Simulation summary

When t-zirconium(IV) oxide is calculated with HSE06@PBE, the calculated bandgap energy is 6.07 eV. Experimentally, it has a band gap of 5.8 eV (tetragonal).

When an Al substitutional on Mn (AlMn) in MnNi₃O₄ [P2/m] (1/4 substitution) is calculated with GGA-PBEsol, the cell spin magnetic moment is 4.991 Bohr magnetons and the highest spin magnetic moment among all atomic sites is 3.824 Bohr magnetons.

When ordered CdS₀.₂Te₀.₈ [R3m] is calculated with GGA-PBE, the lattice parameter a is 4.593 angstrom, the c-axis length is 56.23 angstrom, the mass density is 5.355 g/cc, the average distance from each atom to its closest neighbor is 2.777 angstrom and the separation of the closest pair of atoms is 2.570 angstrom.

When rubidium hexafluorozirconate [P3̄m1] is calculated with GGA-PBEsol, the cell volume per atom is 17.1 Å³ per atom. As measured, it has a volume of 17.60 Å³/atom (diffraction).